We ran SCAN+rVV10 on SiSSe in Ima2 (-1% (010) biaxial strain) (remark: doubtful: it relaxed to a cell whose proportions differ from the given one's by over 8%) and found that its volume is 26 Å³/atom. We ran r²SCAN+D3(BJ)-ATM on YGe2TaO8 in I-4 and found that its volume is 11 Å³/atom. When TaAsSe in Pbcm is calculated with TM, the volume is 19 Å³/atom. When MgWN2 in P63mc is calculated with r2SCAN, the volume is 11 Å³/atom. When Cu5Ge in R32 is calculated with HSE06, the volume is 12 Å³/atom. In experiments on unstrained Nb3Au (Pm-3n), the volume is 17.56 Å³/atom (diffraction). When A15 Nb3Au (-1.5% (111) biaxial strain) is calculated with HSE06, the volume is 17 Å³/atom. We ran r2SCAN on In3Ga2Al2P7 in I-4m2 and found that its volume is 23 Å³/atom. When ZrCu2Ni2Ga in Imm2 is calculated with r2SCAN, the volume is 13 Å³/atom. Experiment gives unstrained AlPS4 (P222) a volume of 23.99 Å³/atom (diffraction). We ran PET-OMat-S (machine-learned potential) on aluminum thiophosphate in I-4 (+1% (001) biaxial strain) and found that its volume is 24 Å³/atom. We ran MACE-MPA-0 (machine-learned potential) on MgMo4AlC2 in P-6m2 and found that its volume is 14 Å³/atom. We ran PBEsol on Na3ClBr2 in P-3m1 and found that its volume is 25 Å³/atom. We ran r²SCAN+rVV10+SOC on PbHfSe3 in P-1 and found that its volume is 28 Å³/atom. As measured, HfGeSe (P4/nmm) has a volume of 18.61 Å³/atom (diffraction). When HfGeSe in P4/nmm is calculated with PET-OMat-S (machine-learned potential), the volume is 19 Å³/atom. We ran optB88-vdW on HfZr2Co3Zn3In3 in Imm2 (+1.5% (001) biaxial strain) and found that its volume is 17 Å³/atom. When CsRb2MnO4 in I-4 is calculated with HISS, the volume is 23 Å³/atom. We ran PBEsol on AuBeAs in P6_3mc and found that its volume is 17 Å³/atom. When Ba2HfZrAu4Ga4 in Imm2 is calculated with PBEsol, the volume is 22 Å³/atom. We ran PBEsol on CaTiAu2Ge in I-4m2 and found that its volume is 20 Å³/atom. We ran r2SCAN on L12 FePd3 (P = 7.5 GPa) and found that its volume is 14 Å³/atom. We ran r²SCAN+D3(BJ) on VSn2S3Se3 in R3 (+2.4% biaxial strain in the (0001) plane) and found that its volume is 24 Å³/atom. We ran rev-vdW-DF2 on Ba2SeTe in P4/mmm and found that its volume is 40 Å³/atom. Experiment gives Al (Fm-3m) a volume of 16.41 Å³/atom (diffraction). We ran MACE-MPA-0 (machine-learned potential) on aluminum in P6/mmm and found that its volume is 17 Å³/atom. When ordered AlP0.5Sb0.5 in Pmc2_1 (-0.5% (001) biaxial strain) is calculated with PET-OMat-S+D3(BJ) (machine-learned potential), the volume is 24 Å³/atom. When Ca3La3Rh3PdPt2 in C2 is calculated with PET-OMat-S (machine-learned potential), the volume is 24 Å³/atom. We ran Stillinger-Weber (force field) on Zn2HgSe2Te in Cm and found that its volume is 26 Å³/atom. When ordered SnSe0.75Te0.25 in R-3m (+1.5% (0001) biaxial strain) is calculated with PBEsol, the volume is 28 Å³/atom. When Ba3Mg3Sb2AsH3 in R3 is calculated with HSE06, the volume is 25 Å³/atom. We ran MS1 on ordered TiIn0.5Ga0.5 in P4/mmm and found that its volume is 17 Å³/atom. When LaMn2Ga2C in P4/mmm is calculated with r2SCAN, the volume is 16 Å³/atom. We ran r²SCAN+rVV10 on Ti4TaCo3 in P4/mmm and found that its volume is 14 Å³/atom. When In2Sb2Te5Se in Pm is calculated with HSE06+D3(BJ), the volume is 29 Å³/atom. Measurements on unstrained RuAl (Pm-3m) find a volume of 13.39 Å³/atom (diffraction). We ran rev-vdW-DF2 on CsCl-type ruthenium aluminide (under uniaxial strain of -4.5% in the [111] direction) and found that its volume is 13 Å³/atom.